DFT results

rev-vdW-DF2 gives GeIn₂Te₄ [No. 160] a DOS within ~0.2 eV of EF of 0.258 states/eV per atom. GFN1-xTB (tight binding) gives ZrTi3O8 [C222] (+1% uniaxial strain along [010]) (remark: doubtful) a hole effective mass (harmonic mean over directions) of 3.700 mₑ. DFT-PBEsol gives Ta₂NbN₃ [No. 174] (ε_biax = -2% in the (10-10) plane) (remark: doubtful: the average over energy may be far from the value at the Fermi level itself, and can even change the other way) a DOS within ~0.2 eV of EF of 0.105 states/eV per atom. DFT (r2SCAN) predicts that Zr2TiPdSi4 [Pm] (+1.5% uniaxial strain along [001]) has a cell volume per atom of 16 Å³ per atom. DFT-PBEsol gives Mg2ZnO3 [P-3m1] (-0.8% biaxial strain in the (0001) plane) a strain energy per atom of 1.571 meV atom⁻¹ and a mean in-plane normal stress in the tension-positive convention of -3.064 GPa. MACE-MPA-0 (machine-learned potential) gives Sn₄ZnSe₅ [No. 139] an E_form of -0.4 eV per atom. MACE-MPA-0 (machine-learned potential) gives Ni₂CuSn [No. 216] a cell volume per atom of 13 Å³ per atom. When Ni2CuSn (Fm-3m) is measured, the volume is 13.05 Å³/atom (diffraction). DFT (LDA) predicts that rutile VO2 [P42/mnm] (at 2.5 GPa) has a cell volume per atom of 9 Å³ per atom. When VO2 (P42/mnm) at ambient pressure is measured, the volume is 9.77 Å³/atom (diffraction). DFT (LDA) predicts that δ-tungsten mononitride (ε_biax = +1% in the (0001) plane) has a lattice parameter a of 2.855 Å, a lattice parameter c of 2.837 Å, a density of 16.40 g/cm3, a mean nearest-neighbor separation of 2.175 Å, a min. N–1NN distance of 2.175 Å and a distance from N to its farthest first-shell neighbor of 2.175 Å. When unstrained WN (P-6m2) is measured, a = 2.89, c = 2.83 Å (diffraction). When unstrained WN (hexagonal, P-6m2) is measured, the density is 15940 kg/m³. rev-vdW-DF2 gives CSi13 [R3] a calculated smallest direct gap of 1.323 eV. DFT-PBEsol predicts that InGaScAlS₆ [No. 146] has a cell volume per atom of 19 Å³ per atom. PET-OMat-S (machine-learned potential) predicts that ordered Hf₀.₂₅Zr₀.₇₅O₂ [No. 25] has a cell volume per atom of 11 Å³ per atom.